At the PET-OMat-S (machine-learned potential) level, Zn5S2SeTe2 (space group Cm) shows a ΔH_f of -0.62 eV/atom.
According to GGA-PBEsol, NaLiZnS2 (space group P3m1, trigonal) has a ΔH_f of -1.09 eV/atom.
According to GGA-PBEsol, ordered MgSe0.5Te0.5 (space group R-3m, rhombohedral) has a ΔH_f of -1.02 eV/atom.
According to MACE-MPA-0+D3(BJ) (machine-learned potential), La2YScO6 (space group P-6m2, hexagonal) has a ΔH_f of -3.42 eV/atom.
At the HSE level, CsNaLiP (space group R3m, rhombohedral) shows a ΔH_f of -0.40 eV/atom.
According to SCAN+rVV10, Ca2Nb2O7 (space group C2/m) (remark: doubtful: it includes the strain energy of another functional's geometry) has a ΔH_f of -3.26 eV/atom. In the lab, Ca2Nb2O7 (P21) shows a formation enthalpy of -3346 kJ/mol, or -3.153 eV/atom (298.15 K).
At the r²SCAN level, AuInTe2 (space group P1, triclinic) shows a ΔH_f of -0.28 eV/atom.
At the optB88-vdW level, Ta2NbIrNi2 (space group I4mm, tetragonal) (remark: doubtful: it includes the strain energy of another functional's geometry) shows a ΔH_f of -0.30 eV/atom.
At the PET-MAD-S 1.6 (machine-learned potential) level, CaBeSi2As4 (space group I-4, tetragonal) shows a ΔH_f of -0.29 eV/atom.
According to MACE-MPA-0 (machine-learned potential), Mo3WIr2Cu2 (space group C222) has a ΔH_f of 0.03 eV/atom.
At the GGA-PBEsol level, Ba2Au2SnSbGe4 (space group Amm2, orthorhombic) shows a ΔH_f of -0.51 eV/atom.
At the rVV10 level, LaW2Si2C (space group P4/mmm) shows a ΔH_f of -0.33 eV/atom.